Simulation summary

Ti$_{3}$CN$_{2}$ (P$\bar{3}$m1), (10$\bar{1}$0) face, 5.2 Å thick film | LDA | N(E) within ~0.2 eV of E$_{F}$ 0.497 states/eV per atom
AlGaN2 (P3m1), neutral Al-on-Ga antisite (site 2 of 2), 32-atom cell, from the pure elements | PBEsol | formation energy -1.79 eV
In$_{4}$AlGaSe$_{3}$S$_{3}$ (Cm) | PET-OMat-S+D3(BJ) (machine-learned potential) | mean atomic volume 23.9 Å³ per atom
AgTaS3 (Cmcm) | r²SCAN | a 3.387 angstrom | unit-cell parameter b 14.14 angstrom | lattice constant c 7.781 angstrom | ρ 6.864 g/cm³ | average nearest-neighbor distance ⟨d$_{NN}$⟩ 2.493 angstrom | shortest interatomic contact 2.436 angstrom [measured: a = 3.376, b = 14.061, c = 7.749 Å (diffraction, on the paper's own axes); AgTaS3 (phase not stated): density 6.82 g/cm³ (orthorhombic, layered)]